Simulation summary

According to GLLB-SC, GeSi3 [P3m1] has a calculated band gap of 0.74 eV.

According to r²SCAN, Ge3C [R3m] has a Drude plasma energy (mean over directions) of 1.898 eV, a Drude plasma energy (in the basal plane) of 2.225 eV, a resistivity times mean free path, ρλ (mean over directions) of 73.13 10⁻¹⁶ Ω m², a resistivity times mean free path, ρλ (in the basal plane) of 55.96 10⁻¹⁶ Ω m² and a resistivity times mean free path, ρλ (along c) of 189.4 10⁻¹⁶ Ω m².

At the r²SCAN level, Sn7C [Pm] shows a density of states within about 0.2 eV of the Fermi level of 0.195 states/eV per atom.

In the lab, ZrO (Fm-3m) shows a volume of 12.33 Å³/atom (diffraction). At the LAK level, hexagonal ZrO [P-62m] shows a volume of 13.3 Å³/atom.

According to r²SCAN, ZnPd5As [P4/mmm] has a lowest optical phonon at the zone centre (negative if imaginary) of 84.71 cm⁻¹.

According to r²SCAN, SnCuScS3 [P21/m] has a mean electron effective mass of 0.63 m_e.

At the GGA-PBEsol level, Al2WTi3 [P-3m1] shows a density of states within about 0.2 eV of the Fermi level of 0.417 states/eV per atom, a shear modulus (Hill average) of 76.67 GPa, a Young's modulus (Hill average) of 197.0 GPa, an elastic constant C11 of 278.5 GPa, an elastic constant C12 of 112.1 GPa and an elastic constant C13 of 75.53 GPa.

According to SCAN, BaNa2P2 [I4/mmm] has a volume of 24.6 Å³/atom.

According to GGA-PBEsol, ordered RhZn2Ge0.5Si0.5 [P-6m2] has a phonon-limited resistivity at 300 K of 18.6 μΩ cm.

According to GFN1-xTB (tight binding), face-centered cubic Pd (+1.6% biaxial strain in the (110) plane) has an energy relative to the unstrained cell of 1.639 meV/atom and a mean in-plane stress, positive in tension of 1.546 GPa.

At the MS-B86bl level, θ-Al2O3 (-0.5% uniaxial strain along [010]) shows an energy relative to the unstrained cell of 0.297 meV/atom and a uniaxial stress, positive in tension of -1.746 GPa.

At the r²SCAN level, Ge4Si3C [Pm] (-1.2% biaxial strain in the (100) plane) shows a lattice constant a of 6.516 Å, a lattice constant b of 3.687 Å, a lattice constant c of 6.446 Å, a density of 4.386 g/cm³, a mean distance to the nearest neighbour of 2.181 Å and a shortest distance from Si to its first shell of neighbours of 1.989 Å.

At the r²SCAN level, Al3Co2Mn [Cmmm] (remark: not the ground state) shows a formation energy of -0.41 eV/atom.

According to HSE06+D3, AuCN [P6mm] has a lowest optical phonon at the zone centre (negative if imaginary) of 232.8 cm⁻¹.

At the r²SCAN level, SnAuPd2Ag2 [P1] shows a calculated band gap of 0.00 eV.

According to WC, AuCs2F [R-3m] has an elastic constant C13 of 14.04 GPa, an elastic constant C33 of 29.71 GPa, an elastic constant C44 of 11.95 GPa, a Poisson's ratio (Hill average) of 0.326, a longitudinal speed of sound in a polycrystal of 2.054 km/s and a transverse speed of sound in a polycrystal of 1.043 km/s.